First-principles data

Formula	Symmetry	Case	experiment	Method	Remark	Result
orthorhombic zinc telluride	No. 62	at a pressure of 0.5 GPa	ZnTe (F-43m) at ambient pressure: band gap 2.26 eV	r2SCAN meta-GGA	-	calculated Eg (direct) 1.927 eV
RaMoF6	R-3m	+2% biaxial strain in the (11-20) plane	-	r2SCAN meta-GGA	doubtful: the cells may be in different spin or electronic states, so their differences needn't come from the stated change	elastic strain energy -15.52 meV atom⁻¹
BaSr4Y4	I4/mmm	-	-	SevenNet-l3i5 (machine-learned potential)	-	shear modulus (VRH average) 6.20 GPa; VRH-averaged elastic modulus E 16.90 GPa; elastic stiffness constant C11 28.55 GPa; elastic stiffness constant C12 12.10 GPa; elastic stiffness constant C13 19.55 GPa; elastic stiffness constant C33 26.84 GPa
orthorhombic Ba2SrY3Ag3Sn3	No. 44	(100) plane strained biaxially by +1%	-	HSE06 hybrid DFT	-	V/N 30 Å³ per atom
orthorhombic Cs2Au2HfSe4	No. 21	-	-	PET-OMat-S (machine-learned potential)	-	lowest zone-center optical phonon frequency (negative if imaginary) 25.01 cm⁻¹
tetragonal Li2PbCrO4	No. 121	-	-	r2SCAN meta-GGA	-	hole eff. mass (directional harmonic avg.) 0.422 m₀; maximum local spin moment 1.617 μB
orthorhombic Ir6Al5Si	No. 65	-	-	HSE06 hybrid DFT	-	ΔEf -1.0 eV/atom
tetragonal Ta2MoPd9	No. 123	(001) plane strained biaxially by +1.2%	-	r2SCAN meta-GGA	-	electronic density of states near the Fermi level (within about 0.4 eV) 0.669 states/eV per atom; spin polarization around the Fermi energy 39.22 %; maximum local spin moment 2.625 μB